Calculated properties

Calculations on In2GaAs3 (P3m1) with DFT (LDA) yield a formation energy of -0.2 eV/atom.
Calculations on the (11-20) facet of ordered Mg0.5Cd0.5Se (R3m, rhombohedral) (6.5 Å film) with DFT-PBEsol yield an ionization energy of 5.9 eV.
With DFT-PBE, we obtain for As_{S} in a sheet of MoS2 (1 in 24) (remark: doubtful: it includes the strain energy of another functional's geometry) a substitution energy of 2.1 eV.
Calculations on the (010) facet of AsIn3Sb2 (Imm2, orthorhombic) (6.8 Å film) with DFT-PBEsol yield a surface energy of 0.5 J/m2.
With PET-OMAD-S (machine-learned potential), we obtain for Hf2SSe2Te (Pm) (remark: doubtful: it includes the strain energy of another functional's geometry) a formation energy of -1.3 eV/atom.
With LAK, we obtain for CoNiW2 (Pmmm, orthorhombic) a density of states within about 0.4 eV of the Fermi level of 0.679 states/eV per atom.
Calculations on Cu2MnS4Sn (Fmm2, orthorhombic) with DFT-HSE06 yield a net magnetic moment of 0.6 μB/atom. When Cu2MnS4Sn (I-42m) is measured, the saturation moment per atom is 0.5875 μB (in a saturating field, 1.4 K, vibrating-sample magnetometry).
With DFT-PBE, we obtain for the (11-20) facet of CuPt-ordered GaP0.5As0.5 (7.8 Å film) a surface energy of 0.6 J/m2.
Calculations on a freestanding sheet of ordered Hf0.5Ti0.5SSe (Pm, monoclinic) (1 layer) with r2SCAN+rVV10 (remark: doubtful: it includes the strain energy of another functional's geometry) yield a formation energy of -1.5 eV/atom.
Calculations on the (100) facet of Al8Co3 (C2/m, monoclinic) (12.1 Å film) with DFT-PBE yield a work function of 4.2 eV.
Calculations on Sb_{Sn} (site 2 of 2) in Bi2Se7Sn4 (C2/m, monoclinic) (25% Sb) with DFT-PBE (remark: doubtful) yield a density of states within about 0.4 eV of the Fermi level of 0.250 states/eV per atom.
Calculations on ordered LaAl0.75Ga0.25O3 (R-3, rhombohedral) with DFT-PBEsol yield a mean electron effective mass of 0.99 m_e.